Computed values

HgCd₂SSe₂ in Imm2 | DFT (PBEsol) | unit cell dimension a 4.251 angstrom | lattice parameter b 4.254 angstrom | c lattice constant 18.02 angstrom
Zn₂CaGe₂ in P4/nmm, (100) surface plane, 8.5 Å film | DFT (PBEsol) | surface energy 0.8 J/m²
ZrTiS3Se in P3m1, Bi substituting for Se, 1 in 4 | r2SCAN+D3(BJ) | electronic density of states near the Fermi level (within about 0.4 eV) 0.395 states/eV per atom
Hf₃S₅Se in Cm, sheet, 1 layer | PBE+D3(BJ) | energy of cleavage 0.4 J/m²
YCl in R-3m, sheet, 2 layers | DFT (LDA) | electronic density of states near the Fermi level (within about 0.2 eV) 1.501 states/eV per atom
TiAu₂MgGe₂ in R3m, (11-20) surface plane, 6.4 Å film | DFT (PBE) (remark: doubtful: it includes the strain energy of another functional's geometry) | surface energy 1.1 J/m²
Zr₂PbBaO₆ in Amm2, neutral Pb self-interstitial (Pbᵢ), 30-atom cell, from the pure elements | SevenNet-0 (machine-learned potential) | formation enthalpy 4.4 eV
NiZn, (110) film, about 8 Å thick | DFT (PBE) | electronic density of states near the Fermi level (within about 0.2 eV) 0.473 states/eV per atom
SnGeO4 in P21/c, (010) surface, 4.7 Å film | HSE06@PBE | ionization potential (IP) 9.5 eV
Mg3ZnO4 in Pmm2, N substituting for O (site 3 of 4), 1 in 16 | DFT (PBEsol) | substitution energy E_sub 5.5 eV
MgZnO2 in P4/mmm, (110) surface, 10.5 Å film | SevenNet-0 (machine-learned potential) | surface energy 0.7 J/m²
Li₃NaC₂O₆ in C2/m | DFT (PBEsol) (remark: doubtful) | hole effective mass m_h* harmonically averaged over directions 3.359 mₑ
Al₂GaIn₂P₅ in R3m, (11-20) surface plane, 6.0 Å film | DFT (PBE) | electron affinity χ 4.8 eV
β-MnO₂ in P4₂/mnm | hybrid DFT (HSE06) | maximum site-projected spin moment 2.513 Bohr magnetons; vs expt.: ordered moment = 2.34 μB (rutile, for Mn, neutron scattering)
α-Ti, (0001) surface plane, 13.7 Å film | PET-MAD-S 1.6 (machine-learned potential) | surface energy 2.2 J/m²; vs expt.: Ti (P63/mmc): mean surface energy = 1.7 J/m²
NiSbS in P213, (001) surface, 5.9 Å film | DFT (r2SCAN) (remark: doubtful: it includes the strain energy of another functional's geometry) | surface energy 0.5 J/m²